DFT results

| Crystal | Symmetry | System | experimental value | Method | Bulk modulus [GPa] |
|---|---|---|---|---|---|
| HfFeP | Pnma, No. 62 | - | - | DFT (PBE) | 212 |
| Rh₂B₃ | C2/m, No. 12 | without spin polarization | - | r2SCAN meta-GGA | 210 |
| Li₂CaAmH₆ | Fm3̄m, No. 225 | - | - | r2SCAN meta-GGA | 52 |
| thortveitite-type magnesium pyroarsenate | - | - | - | r2SCAN meta-GGA | 116 |
| LaIrGe₃ | I4mm, No. 107 | - | - | r2SCAN meta-GGA | 112 |
| Y4CAsS2 | I4/mmm | - | - | r2SCAN meta-GGA | 97 |
| CuIn5Se4S4 | F-43m | - | - | r2SCAN+rVV10 | 74 |
| ScTiNi2Sn | P4/mbm | - | - | r2SCAN meta-GGA | 127 |
| Sc₃HfGeSi₇ | Pmm2, No. 25 | - | - | r2SCAN meta-GGA | 99 |
| sodium hexafluorohafnate (Na₂HfF₆) | P6̄2m, No. 189 | - | - | r2SCAN meta-GGA | 72 |
| Fe3C-type Pd₃Si | - | - | - | DFT (PBE) | 161 |
| Ti₂SiB₂ | P6₃/mmc, No. 194 | - | - | r2SCAN meta-GGA | 190 |
| OsN2 | Pnnm | - | bulk modulus 358 GPa (synchrotron XRD in diamond-anvil cell) | DFT (PBE) | 359 |
| YMn2GeSi | I4mm | - | - | r2SCAN meta-GGA | 91 |
| Ag2SrTa2O7 | C2/m | - | - | r2SCAN meta-GGA | 134 |
| ZrNb5Sn2 | P-4m2 | - | - | DFT (PBE) | 150 |